Simulation summary

vacancy-ordered double perovskite Cs2SnCl6 (+2.4% [001] uniaxial strain, lateral dimensions fixed) was studied in MACE-MPA-0 (machine-learned potential), where its strain energy equals 1.036 meV atom⁻¹ and its uniaxial stress (tension positive) equals 0.364 GPa.

Within PBE+U, BaMn4O6 (P-4m2, #115) is found to have a max. atomic spin moment m_s of 4.210 Bohr magnetons.

Within DFT-PBEsol, In4As3Sb (Cm, #8) (under uniaxial strain of +1.6% in the [100] direction) is found to have a mean atomic volume of 30.0 A^3/atom.

Within SevenNet-l3i5 (machine-learned potential), RhCo (R-3m, #166) is found to have a mean atomic volume of 12.5 A^3/atom.

RbLaPdO3 (Imm2, #44) was studied in DFT-PBEsol, where its mean atomic volume equals 15.6 A^3/atom.

Within PBE+SOC, a sheet of ZrSeTe (on the lattice of TiSeTe) is found to have a calculated band gap E_g of 0.00 eV.

Within PET-OMAD-S+D3(BJ) (machine-learned potential), cristobalite-type BPO4 is found to have a mean atomic volume of 10.4 A^3/atom. In experiments on it, the volume is 10.38 Å³/atom (diffraction).

tetragonal ZrOS (P4/nmm) (+1% uniaxial strain along [110]) was studied in DFT-PBEsol (remark: without LO-TO splitting), where its highest Γ-point phonon frequency equals 571 cm⁻¹.

cubic perovskite YAlO3 (Pm-3m) was studied in DFT-PBE, where its a equals 3.713 Å, its density equals 5.316 g/cm³ and its average nearest-neighbour interatomic distance equals 2.010 Å. When YAlO3 (perovskite, Pnma) is measured, the density is 5.35 g/cm³ (from unit-cell volume).

Within DFT-PBE, MgZnO2 (P3m1, #156) ((0001)-plane biaxial strain: -1.5%) is found to have a mean atomic volume of 12.1 A^3/atom.

In2PAs (R3m, #160) was studied in PET-OMAD-S (machine-learned potential), where its mean atomic volume equals 26.8 A^3/atom.

MoTiN2 (P4/mmm, #123) was studied in PET-OMAD-S (machine-learned potential), where its wavenumber of the lowest-lying optical phonon at the Brillouin zone centre (negative if imaginary) equals -265.3 cm⁻¹.